First-principles data

Crystal & Space group & experiment & Functional & Result \\
\hline
trigonal Na$_{6}$H(CN$_{2}$)$_{2}$F & P$\bar{3}$m1 & - & HSE06 & calculated least direct gap 4.70 eV; density 2.05 g/cm³; energy above competing phases 59 meV/atom \\
half-Heusler LuPtSb & - & - & r²SCAN & calculated least direct gap 0.13 eV \\
rhombohedral Ba$_{2}$BiTaO$_{6}$ & - & Ba2BiTaO6 (R-3): band gap 3.2 eV (film, 40 nm, optical absorption) & HSE06 & calculated least direct gap 3.61 eV \\
cubic Ba$_{2}$YPO$_{6}$ & Fm$\bar{3}$m & - & HSE06 & calculated least direct gap 6.06 eV \\